Simulation summary

## O24Pb8TcZr7 (R3, no. 146)
HSEsol results
computed band gap Eg: 3.1 eV

## Cs3InS3 (C2/m, no. 12)
r²SCAN+rVV10 results
computed band gap Eg: 2.9 eV

## VO2F·H2O (P2_1, no. 4)
r²SCAN+rVV10 results
computed band gap Eg: 2.2 eV

## MoO3 (P6_3cm, no. 185)
HSE06 results
computed band gap Eg: 3.3 eV
experimental value: MoO3 (orthorhombic alpha-MoO3, Pnma): band gap = 3.2 eV

## CdGeSr (Pnma, no. 62)
HSE06 with spin-orbit coupling results
computed band gap Eg: 0.0 eV

## ordered InSb0.5As0.5 (I-42d, no. 122)
HSE06 results
computed band gap Eg: 0.3 eV
experimental value: InSb0.5As0.5 (alloy, zinc blende, F-43m): band gap = 0.11 eV (film, 5 K, magneto-infrared transmission)

## Cd2Cs2STe2 (C2/m, no. 12)
HSE06 results
computed band gap Eg: 2.5 eV

## Li2Sn2TeSe2 (R-3m)
HSE06 with spin-orbit coupling results
computed band gap Eg: 0.9 eV

## InGa3S6 (Pc)
HSE06 results
computed band gap Eg: 2.7 eV

## ordered Ga0.5Al1.5O3 (Pc, no. 7)
HSE06 results
computed band gap Eg: 6.3 eV
experimental value: Ga0.5Al1.5O3 (alloy, R-3c): band gap = 7.88 eV (film, XPS energy-loss onset)

## LaMgBi (P4/nmm)
r²SCAN+rVV10 results
computed band gap Eg: 0.0 eV

## CuGa4V2 (P4/mbm, no. 127)
r2SCAN results
computed band gap Eg: 0.0 eV

## Ca3CdO4 (Pm-3m, no. 221)
G0W0 with spin-orbit coupling results
computed band gap Eg: 3.0 eV

## La2AgSbO6 (P21/c)
HSE06 results
computed band gap Eg: 3.5 eV

## CrB-type BNi
revTPSS results
computed band gap Eg: 0.0 eV
experimental value: band gap = 0 eV (metallic, no gap)

## NaAlSe2 (I4/mcm), start: r²SCAN
GW (G0W0 from r²SCAN) results
computed band gap Eg: 4.0 eV